* Mo9 Nb1 W2 in Immm, ε_biax = +1.5% in the (010) plane: PET-OMat-S (machine-learned potential) total energy per atom referenced to zero strain 8.803 meV/atom, mean biaxial stress (tension positive) 5.720 GPa
* Br5 Cs2 Mo1 O1 in I4mm, ε_biax = +1.5% in the (001) plane: hybrid DFT (HSE06) (remark: without LO-TO splitting) highest-frequency Γ mode without LO–TO splitting 1023 cm⁻¹
* Rh3Cu6InSn2 in C2/m: DFT-PBEsol (remark: without LO-TO splitting) highest-frequency Γ mode without LO–TO splitting 238 cm⁻¹
* Heusler VCo₂Al: DFT (r2SCAN) lowest optical phonon frequency at Γ (imaginary shown as negative) 238.8 cm⁻¹
* Pb3Bi2Se6 in R-3m: LAK CBM effective mass 0.24 m0
* B1 Mg2 in P3̄m1: hybrid DFT (HSE06) lowest optical phonon frequency at Γ (imaginary shown as negative) 78.84 cm⁻¹
* GaAl2P2Sb in I-4m2, at 1 GPa: DFT (r2SCAN) cell parameter a 4.007 Å, cell parameter along the c axis 17.08 Å, density 3.722 g cm⁻³, mean nearest-neighbor separation 2.426 Å, shortest Ga–X distance (X in the first shell) 2.398 Å, distance from Ga to its farthest first-shell neighbor 2.398 Å
* full-Heusler YPd₂Sn, 7.5 GPa: PET-OMAD-S (machine-learned potential) volume 17.7 Å^3/atom; vs experiment: YPd2Sn (Fm-3m) at ambient pressure: volume 18.81 Å³/atom (diffraction)
* Al1 Au1 Ca1 Mg1 in Cmc2₁: DFT-PBEsol elastic Debye temperature θ_D 272.8 K
* Ti8Mo2CuNi in I4/mmm: EAM (force field) lowest optical phonon frequency at Γ (imaginary shown as negative) 79.79 cm⁻¹
* Zr2Nb2SnGe in Cmcm: PET-OMat-S (machine-learned potential) incompressibility 131 GPa
* C5 Si4 Ti1 in Imm2: DFT (r2SCAN) density 3.364 g cm⁻³, mean nearest-neighbor separation 1.897 Å, cell parameter a 3.116 Å, b lattice parameter 15.78 Å, cell parameter along the c axis 4.423 Å, avg. NN distance at the Ti site (4 neighbors) 2.024 Å
* β-gallium oxide in C2/m, uniaxial strain ε = -0.8% along [100]: vdW-DF2 total energy per atom referenced to zero strain 0.350 meV/atom, stress along the uniaxial loading direction (positive for tension) -1.083 GPa
* AgAu3Al4 in I4mm: DFT (r2SCAN) density of states within about 0.4 eV of the Fermi energy 0.259 states/eV per atom, highest zone-center phonon frequency of the computed cell 326.6 cm⁻¹
* BaCaAu2Zn2 in P-3m1: DFT (r2SCAN) density 7.882 g cm⁻³, mean nearest-neighbor separation 2.878 Å, cell parameter a 4.581 Å, cell parameter along the c axis 8.138 Å, avg. NN distance at the Au site (3 neighbors) 2.645 Å
* Al1 F6 Na1 Sr1 in P312: MS-PBEl volume 14.6 Å^3/atom; vs experiment: Al1 F6 Na1 Sr1 (Pna21): volume 12.72 Å³/atom (diffraction)
* Bi1 Ge2 Sb1 Se5 in Cm: DFT (r2SCAN) (remark: doubtful: the gap is so narrow that the bands may be inverted) CBM effective mass 0.14 m0
* Ba1 S2 Sn1 in Pm: DFT-PBEsol (remark: doubtful) ⟨ε_∞⟩ 9.755, lattice thermal conductivity at 300 K, averaged over x, y and z 2.283 W m-1 K-1, orientation-averaged phonon thermal conductivity at 300 K for isotopically pure material 2.315 W m-1 K-1, n_∞ (orientational average) 3.123
* F1 I1 O1 Sn2 in Cmme: PBEsol+D3 calculated VBM–CBM gap 1.44 eV
* antimony selenobromide in R3m: DFT (LDA) calculated E_g^dir 0.750 eV
* Co2 Fe1 Mg4 in I4/mmm, at the lattice parameters of FeCo₂Al₄: PBEsol+SOC net spin moment 0.33 μ_B/atom
* Au2 Si2 Y1 in I4/mmm: hybrid DFT (HSE06) calculated VBM–CBM gap 0.00 eV
* Hf1 Pt4 S10 in C2/m, at the lattice parameters of HfSn₄S₁₀: rMS-RPBEl calculated VBM–CBM gap 1.31 eV
* Al3 As2 Cu1 Se2 in P4̄m2: HISS calculated VBM–CBM gap 2.39 eV